First-principles data

| compound | space group | system | functional | remark | result | experiment |
|---|---|---|---|---|---|---|
| trigonal HfNb2CN2 | P-3m1, No. 164 | - | MACE-MPA-0 (machine-learned potential) | - | elastic stiffness c44 151.5 GPa | - |
| In3GaTeSe3 | Pm | -2.25% biaxial strain in the (001) plane, other dimensions held | PBEsol+D3 | - | calculated minimum direct band gap 0.576 eV | - |
| EuGeSb2 | P3m1 | - | PBEsol | - | calculated density 6.001 g/cm³; mean nearest-neighbor separation 2.758 Å; lattice parameter a 4.024 Å; lattice parameter c 9.239 Å; ⟨d⟩ from the Ge site to its 4 NNs 2.646 Å | - |
| NiO | - | sheet | PBE | - | density of electronic states g(E) within roughly 0.2 eV on either side of the Fermi level 0.705 states/eV per atom; spin polarization near E_F -44.68 %; maximum spin magnetic moment on a single atom 0.868 μB | - |
| anatase TiO2 | I41/amd | - | HSE03 | - | calculated band gap 3.37 eV | band gap = 3.15 eV (anatase) |
| rhodochrosite (MnCO3) | R-3c | -1% biaxial strain in the (0001) plane | PBE | - | volume per atom 10.4 A^3/atom | unstrained MnCO3 (R-3c): volume = 10.29 Å³/atom (295 K, diffraction) |
| Si5Ge3 | P-43m | -1% biaxial strain in the (110) plane | PBE | - | calculated band gap 0.47 eV | - |
| monoclinic ScAlO3 | Cm, No. 8 | - | r²SCAN | doubtful | electron band mass 1.65 m_0 | - |
| tetragonal Ni9Al3C | P4/mmm, No. 123 | 3 GPa | PBE | - | density of electronic states g(E) within roughly 0.4 eV on either side of the Fermi level 0.628 states/eV per atom | - |
| tetragonal Ge3Sn | P-4m2, No. 115 | under uniaxial strain of +2.4% in the [110] direction | PET-OMAD-S (machine-learned potential) | - | volume per atom 25.8 A^3/atom | - |
| orthorhombic HgZnSeTe | Pmm2, No. 25 | - | HSE06 | - | calculated band gap 0.55 eV | - |
| monoclinic Ga2PAs | Cm, No. 8 | under uniaxial strain of +1.6% in the [001] direction | GLLB-SC | - | electron band mass 0.17 m_0 | - |